DFT results

With DFT-r2SCAN, we obtain for YLaC₂As (P4/mmm) a calculated band-gap energy of 0.0 eV.
With r²SCAN+rVV10, we obtain for Y₆BeC₅ (yttrium beryllium carbide) (P6₃/mcm) a calculated band-gap energy of 0.0 eV.
With DFT-HSE06, we obtain for Cs₂MgAuAs (cesium magnesium gold arsenide) (P6₃/mmc) a calculated band-gap energy of 1.2 eV.
With DFT-r2SCAN, we obtain for intermetallic Pt₃Ag₂Au₄ (Cm) a calculated band-gap energy of 0.0 eV.
With r²SCAN+rVV10, we obtain for TlScTe₂ (thallium scandium telluride) (R3̄m) a calculated band-gap energy of 0.2 eV.
Calculations on NaCs₂SbCl₆ double perovskite with DFT-HSE06 yield a calculated band-gap energy of 3.9 eV.
Calculations on ordered Ga₀.₅Al₀.₅Te (R3m) with DD-r²SCANH with spin-orbit coupling yield a calculated band-gap energy of 1.4 eV.
With DFT-r2SCAN, we obtain for Lu4Ir2N (Fd-3m) a calculated band-gap energy of 0.0 eV.
With r²SCAN+U+rVV10, we obtain for Cu₅O₆ (P1̄) a calculated band-gap energy of 1.3 eV.
With DFT-r2SCAN, we obtain for NiZr₂Te₄ (nickel zirconium telluride) (P1̄) a calculated band-gap energy of 0.0 eV.
With DFT-HSE06, we obtain for K2PdS (Cmme) a calculated band-gap energy of 2.1 eV.
With DFT-HSE06, we obtain for ordered Ge₀.₂₅Si₀.₇₅ (R3̄m) a calculated band-gap energy of 1.1 eV.
With DFT-r2SCAN, we obtain for Pd₂K₄GeSi₉S₂₄ (P4/n) a calculated band-gap energy of 1.8 eV.
With HSE06 with spin-orbit coupling, we obtain for Ag₂SrSiSe₄ (I222) a calculated band-gap energy of 1.0 eV.
Calculations on Ga₉Sb₇Se₉ (R3) with DFT-HSE06 yield a calculated band-gap energy of 1.3 eV.
With HSEsol, we obtain for Y₂Gd₂K₂O₃NI₅ (C2/m) a calculated band-gap energy of 2.4 eV.
With r²SCAN+rVV10, we obtain for TlW₃Te₃ (thallium tungsten telluride) (P6₃/m) a calculated band-gap energy of 0.0 eV.
With DFT-r2SCAN, we obtain for cubic Laves phase Be₂Cu a calculated band-gap energy of 0.0 eV.
With DFT-r2SCAN, we obtain for AgLi₄₈O₂₂N (Pm) (spin-restricted) a calculated band-gap energy of 3.3 eV.
With DFT-r2SCAN, we obtain for HfGeO3 (R-3) a calculated band-gap energy of 2.7 eV.
Calculations on Ca2Al6O11 (Pnnm) with DFT-r2SCAN yield a calculated band-gap energy of 5.0 eV.
Calculations on CaY2Th4Se12 (P-31m) with G0W0 with spin-orbit coupling yield a calculated band-gap energy of 3.4 eV.
With DFT-HSE06, we obtain for monoclinic Cu2GeS3 (Cc) a calculated band-gap energy of 1.2 eV. When it is measured, the band gap is 1.59 eV (exciton photoluminescence).
Calculations on LaIn₃Te₆ (lanthanum indium telluride) (P4/ncc) with DFT-HSE06 yield a calculated band-gap energy of 1.4 eV.
With DFT-HSE06, we obtain for Li₃InGa₂O₆ (lithium indium gallium oxide) (C2/m) a calculated band-gap energy of 5.1 eV.
With DFT-HSE06, we obtain for BiGaO₃ (bismuth gallium oxide) (Ia3̄) a calculated band-gap energy of 3.7 eV.
With DFT-r2SCAN, we obtain for NaYBr4 (P2/c) a calculated band-gap energy of 4.3 eV.
Calculations on Ge₅Te₂ (P3̄m1) with DFT-HSE06 yield a calculated band-gap energy of 0.0 eV.
Calculations on SnZr₂Zn₁₁Ba₁₂S₂₈ (P1) with HSEsol yield a calculated band-gap energy of 1.8 eV.
Calculations on Sr₂BiScO₆ (strontium bismuth scandium oxide) (P2₁/c) with DFT-r2SCAN yield a calculated band-gap energy of 2.7 eV.
With DFT-HSE06, we obtain for Sn₁₅TcGe₃₁Si₁₆O (P1) a calculated band-gap energy of 0.4 eV.
Calculations on RaRuS₂O₈ (P3̄) with DFT-HSE06 yield a calculated band-gap energy of 4.0 eV.